DFT results

SnPbTe2 [Pmma, orthorhombic], biaxial ε∥ = +0.5%, (001) plane
functional: WC
remark: doubtful
average DOS within approximately ±0.2 eV of the Fermi level: 0.099 states/eV per atom

ordered TlCl0.5I0.5 [Amm2, orthorhombic], -3% axial strain in the [100] direction
functional: DFT-LDA
harmonic mean of the directional hole effective masses: 0.295 m_0
E_strained − E_unstrained: 1.304 meV per atom
uniaxial stress (+ tensile, − compressive): -0.442 GPa

GeBi2Se2Te2, sheet
functional: GGA-PBE
remark: doubtful
conduction band minimum below the vacuum level: 4.59 eV

Pt5La [P6/mmm, hexagonal]
functional: GGA-PBEsol
volume: 18.2 Å³ per atom
measured: volume = 18.42 Å³/atom (diffraction)

RbBr2I [P4/mmm, tetragonal]
functional: GGA-PBE
remark: doubtful
harmonic mean of the directional hole effective masses: 0.172 m_0

BN [Fm-3m]
functional: r²SCAN
νH: 0.177
measured: BN (F-43m): Poisson's ratio = 0.12 (single crystal, dense-aggregate value from single-crystal elastic constants)

NbTa5N3 [Cm, monoclinic]
functional: GGA-PBE
volume: 13.5 Å³ per atom

ZrSiO [P4/nmm, tetragonal]
functional: GGA-PBEsol
average DOS within approximately ±0.2 eV of the Fermi level: 0.206 states/eV per atom
G_VRH: 121.4 GPa
VRH-averaged elastic modulus E: 299.2 GPa
C11: 336.9 GPa
C12: 115.0 GPa
C13: 86.40 GPa

Hf2N (dihafnium nitride) [P42/mnm, tetragonal]
functional: GGA-PBEsol
volume: 15.0 Å³ per atom

NaBH8O7 [P-1, triclinic], biaxial ε∥ = +2%, (001) plane
functional: MACE-MPA-0+D3(BJ) (machine-learned potential)
E_strained − E_unstrained: 0.932 meV per atom
mean in-plane stress σ∥ (positive = tensile): 0.851 GPa

ErMg [Pm-3m, cubic]
functional: GGA-PBEsol
a-axis lattice constant: 3.798 Å
volumetric mass density: 5.806 g/cc
mean NN distance: 3.289 Å
measured: a = 3.748 Å (CsCl type)

ordered In0.75Ga0.25P [Amm2, orthorhombic], applied [100]–[010] shear of +3.38%
functional: GW (G0W0 from PBE)
theoretical bandgap: 1.14 eV
measured: In0.75Ga0.25P (P63mc): band gap = 1.6 eV (nanostructure, 10 K, photoluminescence assigned to band-to-band emission)

WMoO6, sheet
functional: HSE
remark: doubtful
conduction band minimum below the vacuum level: 8.62 eV

VTiHfN3 [P3m1, trigonal], pressurized to 4 GPa
functional: PET-MAD-S 1.6 (machine-learned potential)
volume: 9.8 Å³ per atom

AlYN2 [Pm, monoclinic]
functional: GGA-PBE
electron effective mass: 0.36 m_0

Ba3Ti2ZrO9 [Cmmm]
functional: r²SCAN
remark: doubtful
harmonic mean of the directional hole effective masses: 1.411 m_0

ordered CoGe0.25Si0.75 [R3, rhombohedral]
functional: SCAN
volume: 10.7 Å³ per atom

Ge3SSe5 [P3m1, trigonal]
functional: GGA-PBE
theoretical bandgap: 0.00 eV

Hf4ZrNbN6 [P3m1], +3% biaxial strain in the (0001) plane
functional: PET-OMat-S (machine-learned potential)
volume: 12.0 Å³ per atom

InAl2As3 [P3m1], -3% biaxial strain in the (0001) plane
functional: r²SCAN
strain perpendicular to the (0001) plane: 1.609 %

In6LaLi [P4/mmm, tetragonal], +2% axial strain in the [110] direction
functional: DFT-LDA
average DOS within approximately ±0.2 eV of the Fermi level: 0.493 states/eV per atom

zincblende tin monocarbide
functional: PET-MAD-S 1.6 (machine-learned potential)
total energy with respect to the R3m structure: 0.11 meV per atom

Pb4SSe2Te [Pmm2, orthorhombic], pressurized to 1.5 GPa
functional: GGA-PBEsol
a-axis lattice constant: 4.307 Å
lattice parameter b: 12.16 Å
c-axis lattice parameter: 4.314 Å
volumetric mass density: 8.425 g/cc
mean NN distance: 2.963 Å
shortest Pb–neighbor distance in the first coordination shell: 2.892 Å

Ge2SbInS5 [P3m1]
functional: GGA-PBE
electron effective mass: 0.45 m_0

MgNaHBr2 [Pmmm, orthorhombic], pressurized to 1.5 GPa
functional: r²SCAN
theoretical bandgap: 4.55 eV

Al4Ag [P-6m2, hexagonal]
functional: r²SCAN+D4
theoretical bandgap: 0.00 eV

TlSe (thallium monoselenide) [P63/mmc, hexagonal], starting model isostructural with NiAs
functional: r²SCAN
volumetric mass density: 8.549 g/cc
mean NN distance: 3.024 Å
a-axis lattice constant: 4.148 Å
c-axis lattice parameter: 7.387 Å
shortest Tl nearest-neighbor distance: 3.024 Å
measured: TlSe (tetragonal, I4/mcm): density = 8.15 g/cm³

SnSiGe2 [P3m1]
functional: GGA-PBE
average DOS within approximately ±0.2 eV of the Fermi level: 0.080 states/eV per atom

ordered CdSe0.5Te0.5 [P3m1, trigonal], biaxial ε∥ = +1.6%, (0001) plane
functional: PW91
theoretical minimum direct band gap: 0.172 eV

In2Co3 [P-3m1, trigonal]
functional: SevenNet-0 (machine-learned potential)
remark: not the ground state
G_VRH: 22.99 GPa
VRH-averaged elastic modulus E: 64.61 GPa
C11: 172.3 GPa
C12: 134.1 GPa
C13: 85.37 GPa
C33: 119.7 GPa

Mo2WNbGe8 [Pmmm, orthorhombic]
functional: AM05
volume: 15.2 Å³ per atom

Cr2Ti4HfN7 [R3m, rhombohedral]
functional: MACE-MPA-0 (machine-learned potential)
volume: 9.7 Å³ per atom